Computed values

crystal; space group; case; functional; computed band gap [eV]; experiment
BaCa3Rh6Cu2; R3m; -1.2% uniaxial strain along [0001]; r²SCAN+SOC; 0.0; -
monoclinic NbTaSc2O8; P2; at the lattice parameters of Lu2TaNbO8; DFT (PBEsol); 3.4; -
orthorhombic BiVO4 (BVO); Cmcm; -; optPBE-vdW; 2.1; -
tetragonal CS2 (carbon disulphide); P42/mnm; P = 3 GPa; rVV10; 1.9; -
orthorhombic MoN (molybdenum mononitride); Pnma; -0.8% axial strain in the [001] direction; DFT (PBEsol); 0.0; unstrained MoN (hexagonal, ordered, P63mc): band gap 0 eV (a metal, no gap)
tetragonal Al3Zr5; I4/mcm; -; SCAN; 0.0; -
trigonal La2STeH2; P-3m1; -; WC; 1.6; -
RbAuSe; Cmcm; +2% biaxial strain in the (001) plane, other dimensions held; DFT (PBEsol); 1.7; -
tetragonal Mn5V4; I4/mmm; -; DFT (r2SCAN); 0.0; -
tetragonal ZrBi2Li2O4Se2; I4/mmm; -; SCAN0; 3.3; -
monoclinic VBr3 (vanadium(III) bromide); C2/m; magnetic moments reversed on every other (100) plane; PBEsol+SOC; 0.0; -
tetragonal ordered In0.5Al0.5Se; P4/mmm; at the lattice parameters of InSbSe2; hybrid DFT (HSE06); 0.0; -
tetragonal CuW5; P4/mmm; -; BEEF-vdW; 0.0; -
L12-ordered AgCu3; -; -; OFR2; 0.0; -
cubic RhAgCs2F6; Fm-3m; -; DD-r²SCANH; 5.7; -
monoclinic AuHf5; C2/m; at the lattice parameters of Nb5Au; SG4; 0.0; -
chalcopyrite cadmium silicon arsenide; -; -2.25% (100) biaxial strain, out-of-plane dimension fixed; revM06; 2.9; unstrained CdSiAs2 (chalcopyrite, I-42d): band gap 1.55 eV (298 K, direct)
CaCdPH; P63mc; +2% biaxial strain in the (0001) plane, other dimensions held; DD-RSH-CAM; 2.1; -
tetragonal MgLiAsO4; I-4; -; HSEsol; 5.9; -
monoclinic VTiMnO4; Cm; +0.8% equibiaxial strain in (010); DFT (r2SCAN); 0.0; -
tetragonal GaCo4; I4/m; magnetic moments reversed on every other (001) plane; DFT (PBEsol); 0.0; -
Re3Pt; Pm-3m; -; DFT-LDA; 0.0; -
rhombohedral Sc2CF2; R-3m; +2.25% shear deformation between [11-20] and [0001]; B1WC; 1.9; -
tetragonal MgEuSb; I4/mmm; -; DFT (r2SCAN); 0.0; -
Ruddlesden-Popper Sr2TiO4; I4/mmm; +4.5% uniaxial strain along [110]; HSE03; 3.0; unstrained Sr2TiO4 (I4/mmm): band gap 3.25 eV (powder, photoelectrochemical photocurrent spectrum)
RuH3; Pm-3m; -; DFT (PBEsol); 0.0; -
rhombohedral As (arsenic); R-3m; -; MS2; 1.5; As (amorphous): band gap 1.18 eV (300 K)
orthorhombic In2Co; Cmc21; P = 7.5 GPa; HLE17; 0.0; -
rhombohedral ScAsSeTe2; R-3m; -; HSE06+D3(BJ); 0.4; -
N-Nb2O5; C2/m; +1.5% biaxial strain in the (100) plane; hybrid DFT (HSE06); 3.0; unstrained Nb2O5 (amorphous): band gap 3.4 eV
tetragonal Pd4YCaSi2P2; P4mm; -; DFT-LDA; 0.0; -
trigonal Al6In2As7P; P3m1; -; rSCAN; 1.4; -